Calculated properties

formula & space group & system & method & remark & result & expt. \\
\hline
CGe$_{13}$Si$_2$ & No. 156 & - & GFN1-xTB (tight binding) & - & volume per atom 23 Å^3/atom & - \\
ClMnO$_3$ & No. 36 & - & HSE06+D3 & - & calculated band-gap energy 3.2 eV & - \\
CuNdPb & No. 194 & - & LDA+U & not the ground state & net spin moment 1.0 μ_B/atom & - \\
C$_8$H$_8$OSe$_2$ & No. 2 & - & LDA & doubtful & electron band mass 4.80 m_e & - \\
In$_3$Ni$_4$ & No. 139 & - & SOGGA11 & - & volume per atom 17 Å^3/atom & - \\
Ag$_2$FeS$_4$Sn & No. 42 & - & PET-OMat-S (machine-learned potential) & - & volume per atom 23 Å^3/atom & Ag2FeS4Sn (I-42m): volume = 22.57 Å³/atom (diffraction) \\
CrMn$_5$Ti$_6$ & No. 65 & - & MACE-MPA-0 (machine-learned potential) & - & volume per atom 13 Å^3/atom & - \\
As$_4$GeIn$_2$Zn & No. 121 & constrained to the ZnIn$_2$SnAs$_4$ lattice & PET-OMat-S (machine-learned potential) & - & bulk modulus K 41 GPa & - \\
BrH phase III & - & ε$_{biax}$ = +1.2% in the (001) plane & GW (G₀W₀@PBE) & - & calculated band-gap energy 7.2 eV & - \\
TaMoCo3Al3 & Pmm2 & - & r2SCAN & - & volume per atom 14 Å^3/atom & - \\
As$_4$Sc$_3$ & No. 220 & - & r2SCAN & - & enthalpy of formation -1.0 eV/atom & - \\
AgK$_5$O$_2$Se & No. 123 & ε_[001] = +1%, uniaxial & HSE06 & - & volume per atom 29 Å^3/atom & - \\